{"formula": "matlockite-type BiOBr", "xc": "rVV10", "remark": "without LO-TO splitting", "highest zone-center phonon [cm-1]": 434}
{"formula": "BN", "sg": "F-43m", "xc": "LAK", "volume [Å³/atom]": 6.0, "expt.": "volume 5.91 Å³/atom (diffraction)"}
{"formula": "tetrahedrite Cu12Sb4S13", "xc": "r2SCAN0", "magnetic moment [μB/atom]": 0.07}
{"formula": "orthorhombic CaCl2", "sg": "Pnnm", "case": "r2SCAN+rVV10 optimized structure", "xc": "AFQMC", "cohesive energy [eV per atom]": 4.28, "expt.": "cohesive energy 296.2 kcal/mol (298 K)"}
{"formula": "cubic Mg2Sn", "xc": "revPBE+D3", "formation energy [eV/atom]": -0.15, "expt.": "formation enthalpy -76.57 kJ/mol (antifluorite, 300 K)"}
{"formula": "smithsonite (ZnCO3)", "sg": "R-3c", "xc": "HSE06+D3", "bulk modulus [GPa]": 138, "expt.": "bulk modulus 124 GPa"}
{"formula": "BiPS4", "sg": "Ibca", "xc": "PBE", "volume [Å³/atom]": 25.4, "expt.": "volume 24.13 Å³/atom (diffraction)"}
{"formula": "type-a KCuF3", "xc": "r2SCAN+U", "remark": "with HSE06's ε∞", "highest phonon at Γ with LO-TO splitting [cm⁻¹]": 558}
{"formula": "In4(P2S6)3", "sg": "P2_1/c", "case": "r2SCAN+rVV10 optimized structure", "xc": "HSE06", "calculated band gap [eV]": 2.54}
{"formula": "Mg2Si", "sg": "Fm-3m", "xc": "OFR2", "lattice constant a [Å]": 6.301, "expt.": "a = 6.39 Å (β, cubic, precipitate phase in Al-Mg-Si alloys)"}
{"formula": "sulvanite Cu3NbS4", "sg": "P-43m", "xc": "revPBE+D3", "volume [Å³/atom]": 19.1, "expt.": "volume 20.80 Å³/atom (294 K, diffraction)"}
{"formula": "Re2O7", "sg": "P2_12_12_1", "xc": "HSE06", "remark": "it relaxed far from the starting structure", "volume [Å³/atom]": 16.3, "expt.": "volume 14.38 Å³/atom (diffraction)"}
{"formula": "mullite-type PbAlO(BO3)", "xc": "vdW-DF-cx", "volume [Å³/atom]": 11.5, "expt.": "volume 11.33 Å³/atom (diffraction)"}
{"formula": "Cs2HgCl4", "sg": "Pnma", "xc": "r2SCAN+D4", "calculated least direct gap [eV]": 3.42}
{"formula": "cubic ZrO2", "sg": "Fm-3m", "xc": "r2SCAN+D3", "volume [Å³/atom]": 10.9, "expt.": "volume 11.34 Å³/atom (diffraction)"}
{"formula": "Ba3Cr2O8", "sg": "R-3m", "xc": "r2SCAN", "volume [Å³/atom]": 15.7, "expt.": "volume 15.74 Å³/atom (diffraction)"}
{"formula": "Cd2SnO4", "sg": "Pbam", "xc": "r2SCAN0", "lattice constant a [Å]": 5.542, "lattice constant b [Å]": 9.869, "lattice constant c [Å]": 3.174, "expt.": "a = 5.546, b = 9.888, c = 3.193 Å (diffraction, on the paper's own axes)"}
{"formula": "RuGa2", "sg": "Fddd", "xc": "AM05", "formation energy [eV/atom]": -0.45, "expt.": "formation enthalpy -0.425 eV per atom (give or take 0.017, by direct synthesis calorimetry)"}
{"formula": "MoBr3", "sg": "Pmmn", "xc": "r2SCAN+D3", "remark": "in its own antiferromagnetic order", "magnetic moment [μB/atom]": 0.00}
{"formula": "CoPdO2 delafossite", "xc": "revPBE+D3", "elastic constant C33 [GPa]": 540, "elastic constant C44 [GPa]": 55.8, "elastic constant C66 [GPa]": 99.0}
{"formula": "Ca4LaO(BO3)3", "sg": "Cm", "xc": "revPBE+D3", "bulk modulus [GPa]": 95}
{"formula": "orthorhombic ZnGeN2", "sg": "Pna2_1", "xc": "PBE+D3", "volume [Å³/atom]": 11.5, "expt.": "volume 11.40 Å³/atom (diffraction)"}
{"formula": "delafossite CuAlO2", "sg": "R-3m", "xc": "r2SCANh", "static dielectric constant": 8.6, "expt.": "static permittivity 9.3 (single crystal, in the basal plane, infrared reflectance and fringe fit)"}
{"formula": "Mn3Ta2O8", "sg": "I41/a", "xc": "RPBE", "spin moment of Mn [μB]": 4.14}
{"formula": "Hf2SnC MAX phase", "xc": "PBE+D3", "elastic constant C33 [GPa]": 257, "elastic constant C44 [GPa]": 106, "elastic constant C66 [GPa]": 97.1}
{"formula": "zinc-blende AlSb", "xc": "PBE", "elastic constant C33 [GPa]": 76.7, "elastic constant C44 [GPa]": 36.8, "elastic constant C66 [GPa]": 36.8, "expt.": "C44 41.55 GPa (sphalerite, 300 K, ultrasonic wave propagation)"}
{"formula": "permingeatite (Cu3SbSe4)", "xc": "optB86b-vdW", "formation energy [eV/atom]": -0.14, "expt.": "formation enthalpy -178.6 kJ/mol, or -0.2314 eV/atom (298 K, EMF)"}
{"formula": "Ba3MgSb2O9", "sg": "P6_3/mmc", "xc": "HSE06", "formation energy [eV/atom]": -2.34}
{"formula": "spinel LiTi2O4", "sg": "Fd-3m", "xc": "r2SCAN+U", "magnetic moment [μB/atom]": 0.07}
{"formula": "filled skutterudite PrRu4P12", "xc": "RPBE", "elastic constant C33 [GPa]": 281, "elastic constant C44 [GPa]": 100, "elastic constant C66 [GPa]": 100}
{"formula": "FeI2", "sg": "P-3m1", "xc": "r2SCAN, corrected for spin-orbit coupling", "formation energy [eV/atom]": -0.26, "expt.": "formation enthalpy -116 kJ/mol, or -0.401 eV/atom (trigonal)"}
{"formula": "Na2W2O7", "sg": "Cmce", "xc": "r2SCAN+D4", "formation energy [eV/atom]": -2.35, "expt.": "formation enthalpy -574.8 kcal/mol (298 K)"}